Simulation summary

Q: What does HSEsol give for a (11-20) slab of CaTlSbCl6 (P312, trigonal) (slab thickness = 14.0 Å)?
A: The calculated Eg^dir is 3.969 eV.

Q: What does MS0 give for a 2D sheet of WMo2Se3Te3 (Cm, monoclinic) (2-layer)?
A: The calculated Eg^dir is 1.177 eV.

Task: estimate the HSE result for a (11-20) slab of calcium nitride chloride (P63/mmc, hexagonal) (slab thickness = 3.6 Å).
Answer: calculated Eg^dir 1.889 eV

Q: What does HSE give for KP (P212121)?
A: The calculated Eg^dir is 1.786 eV.

Q: What does HSE12s give for a 2D sheet of TaSe2H (R3m, rhombohedral) (2-layer)?
A: The calculated Eg^dir is 3.000 eV.

Task: estimate the HISS+SOC result for a (100) slab of Zn3SSe2 (I-4m2, tetragonal) (slab thickness = 3.9 Å).
Answer: calculated Eg^dir 3.866 eV

Q: What does HISS give for the (001) surface of Ti2GeO6 (P42/mnm) (17.6 Å film)?
A: The calculated Eg^dir is 3.810 eV.

Task: estimate the TASK result for the (100) surface of CaGa2SiN4 (I-42m) (4.9 Å film).
Answer: calculated Eg^dir 1.526 eV

Task: estimate the GGA-PBEsol result for Rb3K2AgSb2 (R-3m, rhombohedral).
Answer: calculated Eg^dir 1.059 eV

Q: What does HISS+SOC give for a (010) slab of Mg2CdHgSe4 (Cm, monoclinic) (slab thickness = 8.6 Å)?
A: The calculated Eg^dir is 2.858 eV.

Task: estimate the HSE result for a (110) slab of YSO (Cmce, orthorhombic) (slab thickness = 7.7 Å).
Answer: calculated Eg^dir 3.145 eV

Task: estimate the HSEsol result for ScBiSe3 (P21/m, monoclinic).
Answer: calculated Eg^dir 1.706 eV

Task: estimate the r²SCAN result for a 2D sheet of Ge2Si10H3 (Br substituted for the outermost H atoms).
Answer: calculated Eg^dir 1.299 eV

Task: estimate the HSE result for a (110) slab of SnSiGe2 (Imm2, orthorhombic) (H-terminated 3.9 Å slab).
Answer: calculated Eg^dir 3.791 eV

Q: What does HSE03 give for a (001) slab of MgRuO4 (P2/c, monoclinic) (slab thickness = 5.0 Å)?
A: The calculated Eg^dir is 1.239 eV.

Q: What does r2SCAN+rVV10 give for a 2D sheet of Sn2HfF8 (C2/m, monoclinic) (1L)?
A: The calculated Eg^dir is 5.470 eV.

Task: estimate the GGA-PBEsol result for a (100) slab of Cs2PtH4 (P42/mnm, tetragonal) (slab thickness = 9.1 Å).
Answer: calculated Eg^dir 3.048 eV

Task: estimate the sX-LDA result for SrMgH4 (Cmc21).
Answer: calculated Eg^dir 3.734 eV

Task: estimate the HSE03 result for a (11-20) slab of ScSH (P-6m2, hexagonal) (slab thickness = 8.7 Å).
Answer: calculated Eg^dir 2.226 eV

Q: What does HSE give for KCl2 (C2/m, monoclinic)?
A: The calculated Eg^dir is 4.373 eV.

Q: What does HISS give for a (11-20) slab of Rb2LiRhH6 (P-3m1, trigonal) (slab thickness = 5.9 Å)?
A: The calculated Eg^dir is 4.313 eV.

Task: estimate the optB88-vdW result for a 2D sheet of LuSbI6 (C2, monoclinic) (1L).
Answer: calculated Eg^dir 2.719 eV

Q: What does HSE give for a 2D sheet of PbSnS2 (P21/c, monoclinic) (2-layer)?
A: The calculated Eg^dir is 1.978 eV.

Task: estimate the HSE06+D3 result for a 2D sheet of In3SeF7 (P3m1, trigonal) (2-layer).
Answer: calculated Eg^dir 3.929 eV

Q: What does sX-LDA give for a (11-20) slab of Be2Zn3Se5 (R3m, rhombohedral) (slab thickness = 5.8 Å)?
A: The calculated Eg^dir is 2.811 eV.

Task: estimate the r²SCAN result for a sheet of HfPtSe3Te (Cm) (1 layer) (remark: doubtful: the gap is so narrow that the bands may be crossed or inverted).
Answer: calculated Eg^dir 0.464 eV

Q: What does GW (G0W0@r2SCAN) give for NaHgSe (C2/m, monoclinic)?
A: The calculated Eg^dir is 2.662 eV.

Q: What does HISS give for yttrium(III) telluride (Fddd, orthorhombic)?
A: The calculated Eg^dir is 1.562 eV.

Q: What does HSEsol give for a (010) slab of lithium aluminum selenide (Pna21, orthorhombic) (slab thickness = 12.4 Å)?
A: The calculated Eg^dir is 3.924 eV.
In experiments on bulk LiAlSe2 (Pna21), the band gap is 3.6 eV (powder, optical band gap).

Q: What does LDA give for CsO3Cl (R3m)?
A: The calculated Eg^dir is 5.233 eV.

Q: What does mBEEF give for LiAlP2S6 (C2/c, monoclinic)?
A: The calculated Eg^dir is 3.521 eV.

Q: What does GGA-PBEsol give for the (010) surface of BaTa2O6 (C2/m) (7.8 Å film)?
A: The calculated Eg^dir is 3.712 eV.
As measured, bulk BaTa2O6 (tetragonal, P4/mbm) has a band gap of 3.8 eV.